DFT results

Formula; Symmetry; Case; Theory; Theoretical smallest direct gap [eV]; measured
Li2BaCaP2; P-3m1; (11-20) surface, 6.6 Å film; r2SCAN+SOC; 1.212; -
ScAlO3; -; (010) film, about 8 Å thick (on the ordered crystal's own axes); SOGGA; 3.729; -
tetragonal TaAsO₅; P4/n; (100) surface, 6.6 Å thick film; HSE; 4.645; -
cubic barium calcium tungstate; -; (110) surface, 5.9 Å thick film; HSE; 3.780; bulk Ba2CaWO6 (I4/m): optical gap = 3.6 eV (at room temperature, from the onset of optical absorption)
orthorhombic Bi₂SSe₂; Pnma; -; HSE; 1.666; -
tetragonal YScN₂ (yttrium scandium nitride); I4₁/amd; (001) surface, 9.3 Å thick film; HISS; 1.708; -
Sn5Ge3O8; Pmm2; sheet, 2 layers; HSE; 1.031; -
K2NiF4-type C2S; -; -; HSEsol; 6.856; -
tetragonal calcium hydride iodide; P4/nmm; freestanding sheet, number of layers: 2; HSE06+D3; 4.953; -
Ba3SiCl2; Immm; (100) surface, 9.4 Å film; HSE; 0.297; -
monoclinic Rb₅H₃Cl₂; C2/m; (100) surface, 6.2 Å thick film; HSE; 3.401; -
Cu2HfS3; P21/m; (010) surface, 5.5 Å film; HISS; 1.456; -
monoclinic ordered Sn₀.₆Ge₀.₄Se₂; C2/m; freestanding sheet, number of layers: 2; HSE12; 1.111; -
SrPSe3; P21/c; (100) surface, 11.5 Å film; HSE12; 3.333; -
monoclinic Cu₂GeO₃; Cc; (010) surface, 10.6 Å thick film; vdW-DF2; 0.549; -
AlSiO₃; -; (101̄0)-oriented film, with a thickness of about 8 Å, orientation given in the ordered crystal's own axes; GGA-PBEsol; 3.658; -
monoclinic AgZnGaS₃ (silver zinc gallium sulfide); Cm; (010) surface, 7.6 Å thick film; HISS; 3.585; -
orthorhombic InAlS₃ (indium aluminum sulfide); Cmc2₁; -; HSE06+D3; 3.245; -
tetragonal BeHg₃S₄ (beryllium mercury sulfide); I4̄2m; (100) surface, 8.4 Å thick film; r²SCAN; 1.200; -
hexagonal BaCdOS; P6₃mc; (112̄0) surface, 6.3 Å thick film; HSE; 3.104; -
monoclinic Hf₃Ti₂S₅Se₅; Cm; freestanding sheet, number of layers: 2; r2SCAN+D3(BJ); 0.318; -
In4GaNAs4; I-4; (100) surface, 9.1 Å film; HSE; 1.587; -
orthorhombic Ca₂SnSe₄ (calcium tin selenide); Pbam; -; HSE; 1.004; -
monoclinic ordered GeSe₀.₅Te₀.₅; Cm; (010) surface, 4.0 Å thick film; LAK; 1.243; -